Computed values

| formula | symmetry | system | lab value | theory | remark | result |
|---|---|---|---|---|---|---|
| tetragonal WMoN (tungsten molybdenum nitride) | I4_1md, #109 | (110) slab, 6.0 Å film | - | DFT-PBE | - | work function 3.83 eV |
| trigonal Sn2GeSi | P3m1, #156 | neutral tin vacancy (V(Sn)) (next to 1 Ge and 3 Sn), 32-atom cell | - | DFT (r2SCAN) | - | mean outward shift of the defect site's first shell of neighbours -0.541 Å; largest shift of a host atom 0.586 Å |
| tetragonal intermetallic Fe2CoNi | P4/mmm, #123 | lithium-on-nickel substitution (Li(Ni)), 25% Li | - | DFT-PBE | - | density of states within about 0.4 eV of the Fermi level 0.990 states/eV per atom; spin polarisation near the Fermi level -64.99 %; net spin moment of the cell 29.96 μB; largest spin moment on one atom 2.644 μB |
| orthorhombic Hf2TiCN2 | Imm2, #44 | neutral interstitial boron (B(i)), 30-atom cell, from the pure elements | - | PET-MAD-S 1.6 (machine-learned potential) | - | defect formation energy 3.91 eV |
| NaC | I41/acd | (110) surface, 7.1 Å film | - | DFT-PBE | - | theoretical band gap 3.36 eV |
| L12 PdPt3(111) | - | 9.1 Å film | - | DFT-PBE | - | work function 5.58 eV |
| alpha-cristobalite SiO2(100) | P4_12_12, #92 | 10.2 Å film | bulk SiO2 (P42/mnm): optical gap = 8.75 eV (single crystal, 290 K, optical absorption threshold) | hybrid DFT (HSE06) | - | theoretical smallest direct gap 3.793 eV |
| rhombohedral Sb2SeTe2 | R3m, #160 | sheet, 1 layer | - | r2SCAN+D3(BJ) | - | hole mass (harmonic mean over directions) 0.275 m_e |
| rock-salt NbC(001) | Fm-3m, #225 | 6.7 Å film | - | DFT-PBE | - | density of states within about 0.2 eV of the Fermi level 0.392 states/eV per atom |
| orthorhombic Cs2SiCl3F3 | Fmm2, #42 | - | - | DFT (r2SCAN) | - | theoretical band gap 5.31 eV |
| rhombohedral LaY2ScO6 (lanthanum yttrium scandium oxide) | R3, #146 | - | - | DFT (r2SCAN) | doubtful: it includes the strain energy of another functional's geometry | energy of mixing from Y3ScO6 and La3ScO6 in the R3 structure -10.62 meV/atom |
| monoclinic Pt2NiPdSi4 (platinum nickel palladium silicide) | Pm, #6 | - | - | AM05 | doubtful: it includes the strain energy of another functional's geometry | energy of formation -0.68 eV per atom |